Computed values

HSE06 gives ordered Mg$_{0.5}$Hg$_{0.5}$Te in P-4m2 (under biaxial strain of +0.5% in the (001) plane) (remark: without LO-TO splitting) a highest optical phonon frequency at Γ of 248 1/cm.
PBEsol gives InNaS$_2$ in R-3m (remark: without LO-TO splitting) a highest optical phonon frequency at Γ of 284 1/cm. As measured, InNaS2 (rhombohedral layered, R-3m) has a highest zone-centre phonon of 293 cm⁻¹ (film, 300 K, Raman).
GFN1-xTB (tight binding) predicts that Al4PAs2Sb in I-42m (remark: without LO-TO splitting) has a highest optical phonon frequency at Γ of 416 1/cm.
HISS gives NbTiSi$_2$As$_2$ in P4mm (remark: without LO-TO splitting) a highest optical phonon frequency at Γ of 435 1/cm.
r2SCAN gives CoFe$_7$ in R-3m (remark: without LO-TO splitting) a highest optical phonon frequency at Γ of 308 1/cm.
PET-OMat-S+D3(BJ) (machine-learned potential) gives Na2PtI6 in R-3 (-1.5% uniaxial strain along [11-20]) (remark: without LO-TO splitting) a highest optical phonon frequency at Γ of 174 1/cm.
PBEsol predicts that NiAgCu2 in I-4m2 (remark: without LO-TO splitting) has a highest optical phonon frequency at Γ of 249 1/cm.
r2SCAN predicts that Cd$_2$Pb$_2$S$_3$Te in Cm (ε_[010] = +0.8%, uniaxial) (remark: doubtful: this method may have relaxed the cell to another structure than the given one; without LO-TO splitting) has a highest optical phonon frequency at Γ of 231 1/cm.
PET-OMAD-S (machine-learned potential) gives BaLi$_2$GeSe$_2$S$_2$ in Fmm2 (remark: without LO-TO splitting) a highest optical phonon frequency at Γ of 374 1/cm.
SevenNet-l3i5 (machine-learned potential) predicts that Mn$_4$CP in I422 (at the lattice parameters of Mn$_4$BC) (remark: without LO-TO splitting) has a highest optical phonon frequency at Γ of 521 1/cm.
PET-MAD-S 1.6 (machine-learned potential) gives AsNO in Cc (on the lattice of PNO) (remark: without LO-TO splitting) a highest optical phonon frequency at Γ of 1002 1/cm.
MACE-MPA-0 (machine-learned potential) gives BaLa2Ir in R3m (remark: without LO-TO splitting) a highest optical phonon frequency at Γ of 125 1/cm.
PBEsol gives PbLi$_2$Se$_3$ in Imm2 (remark: without LO-TO splitting) a highest optical phonon frequency at Γ of 371 1/cm.
r2SCAN gives MnCr$_2$Ta in F-43m (under biaxial strain of +1.2% in the (111) plane) (remark: without LO-TO splitting) a highest optical phonon frequency at Γ of 291 1/cm.
MACE-MPA-0 (machine-learned potential) gives antiperovskite InCo$_3$N (remark: without LO-TO splitting) a highest optical phonon frequency at Γ of 311 1/cm.
r2SCAN predicts that lithium hexafluorotitanate in P-31m (remark: without LO-TO splitting) has a highest optical phonon frequency at Γ of 605 1/cm.
PBEsol gives Mn$_5$Mo in C2/m (remark: without LO-TO splitting) a highest optical phonon frequency at Γ of 293 1/cm.
GFN1-xTB (tight binding) predicts that In$_5$P$_2$As$_2$Sb in I-4m2 (remark: without LO-TO splitting) has a highest optical phonon frequency at Γ of 331 1/cm.
optPBE-vdW predicts that Al$_2$Zn$_2$Ba in P4/mmm (remark: without LO-TO splitting) has a highest optical phonon frequency at Γ of 232 1/cm.
LDA gives RhIrHfMg in F-43m (remark: without LO-TO splitting) a highest optical phonon frequency at Γ of 312 1/cm.
r2SCAN gives Zr$_2$HfSiO$_8$ in P-42m (remark: without LO-TO splitting) a highest optical phonon frequency at Γ of 825 1/cm.
LDA predicts that Al$_4$NSb$_3$ in I-42m (ε_[110] = +4.5%, uniaxial) (remark: without LO-TO splitting) has a highest optical phonon frequency at Γ of 559 1/cm.
PBEsol gives CoSn2 in I4/mcm (-1.2% uniaxial strain along [100]) (remark: without LO-TO splitting) a highest optical phonon frequency at Γ of 232 1/cm.
PBEsol predicts that AlCuHf$_2$ in Amm2 (remark: without LO-TO splitting) has a highest optical phonon frequency at Γ of 352 1/cm.